We ran r2SCAN on monoclinic Sr2MnFe2O6 in C2/m, No. 12 and found that its magnetic moment is 1.18 μB/atom. We ran PBEsol on Ti2V2AlN3 in P63mc and found that its density of states N(E) averaged over approximately E_F ± 0.4 eV is 0.560 states/eV per atom. We ran PBE+D3(BJ) on CuSe3 in P4/mmm and found that its K_0 is 51 GPa. We ran GLLB-SC on double perovskite BYNO ([111] axis strained uniaxially by -4.5%) and found that its calculated smallest direct gap is 5.487 eV. As measured, unstrained Ba2YNbO6 (Fm-3m) has a band gap of 3.8 eV (powder, diffuse reflectance). When Cu2O in Pn-3m is calculated with LDA, the K_0 is 146 GPa. Measurements on Cu2O (Pn-3m) find a bulk modulus of 105.7 GPa (Cu2O type, 293 K, adiabatic, Hill average from single-crystal elastic constants, ultrasonic pulse). When α-Sn in Fd-3m (+1.6% uniaxial strain along [001]) is calculated with PBE (remark: without LO-TO splitting), the maximum zone-center phonon frequency (no LO-TO splitting) is 180 cm-1. In the lab, Sn (diamond cubic (alpha-Sn), Fd-3m) shows a highest zone-centre phonon of 198 cm⁻¹ (film, 300 K, Raman spectroscopy). We ran PET-OMAD-S (machine-learned potential) on rhombohedral TlSbO3 in R-3, No. 148 (remark: doubtful: it relaxed to a cell whose proportions differ from the given one's by over 8%) and found that its arithmetic mean of the Voigt and Reuss shear moduli is 10.30 GPa, its Hill Young's modulus E_H is 26.31 GPa, its elastic stiffness c11 is 103.8 GPa, its elastic stiffness c12 is 44.89 GPa, its elastic stiffness c13 is 2.24 GPa and its elastic stiffness c33 is 4.98 GPa. We ran MACE-MPA-0 (machine-learned potential) on half-Heusler ErNiSb in F-43m, No. 216 (-1.5% isotropic strain within the (001) plane) and found that its ΔE vs. the undeformed cell is 6.579 meV atom⁻¹ and its mean in-plane normal stress in the tension-positive convention is -3.416 GPa.